HSE06@PBE run on cubic perovskite CsHgF3, biaxial ε∥ = -1.2%, (111) plane finished: calculated E_gap = 2.53 eV
AM05 run on chalcopyrite MgSiP2 (I-42d), -1% uniaxial strain along [110] finished: volume = 21.0 Å3/atom; vs lab value: unstrained MgSiP2 (I-42d): volume 20.65 Å³/atom (diffraction)
r²SCAN run on tetragonal LaTaAsO (P4/nmm), same cell size and shape as LaTaPO finished: D(E) averaged from about 0.2 eV below to about 0.2 eV above EF = 0.414 states/eV per atom
PET-OMAD-S (machine-learned potential) run on orthorhombic SnSi7 (Cmm2) finished: ΔEf = 0.15 eV atom⁻¹
r2SCAN+SOC run on scheelite-type lutetium orthovanadate (I41/a) finished: calculated Eg^dir = 2.926 eV; vs lab value: LuVO4 (I41/amd): band gap 3.8 eV (single crystal)
r2SCAN+SOC run on orthorhombic TaW3Mo2 (Cmm2) finished: volume = 16.1 Å3/atom
PBEsol+D3(BJ) run on Ba3Hg2Cd2As4 (P-3m1) (remark: doubtful: it includes the strain energy of another functional's geometry) finished: ΔEf = -0.67 eV atom⁻¹
SevenNet-0 (machine-learned potential) run on tetragonal Mg3AlN3 (P4/mmm) finished: C44 = 19.14 GPa, Poisson's ratio νH in the Hill approximation = 0.312
PBEsol run on orthorhombic LaO2 (Amm2) finished: lowest optical phonon frequency at Γ (imaginary shown as negative) = 110.6 cm-1, directionally averaged lattice thermal conductivity κL at 300 K = 7.803 W m-1 K-1, directionally averaged lattice thermal conductivity at 300 K without isotope scattering = 7.810 W m-1 K-1
revTPSS run on Sc2Zr2Ag (I4/mmm) (remark: doubtful: it includes the strain energy of another functional's geometry) finished: ΔEf = -0.09 eV atom⁻¹
PBEsol run on rhombohedral Ce6IrO12 (R-3) finished: calculated E_gap = 0.00 eV
PBEsol run on triclinic Zn2Cd2SeS3 (P1) finished: ΔEf = -0.61 eV atom⁻¹
HSE06 run on tetragonal Cs2ThBr5I (I4mm), -0.8% axial strain in the [100] direction finished: calculated Eg^dir = 4.858 eV, ΔE vs. the undeformed cell = 0.101 meV/atom, uniaxial stress σ (positive in tension) = -0.097 GPa
PBEsol+SOC run on C15 TaCo2 (Fd-3m) finished: magnetic moment = 0.22 μ_B/atom
PBEsol run on B6P2AsSb3 (P3m1), -2.4% biaxial strain in the (10-10) plane (remark: without LO-TO splitting) finished: highest phonon wavenumber at q = 0 (without LO–TO splitting) = 790 cm-1
PBEsol+D3+SOC run on In2Al2SbAs3 (P-4m2), +1.5% uniaxial strain along [001] finished: calculated E_gap = 0.00 eV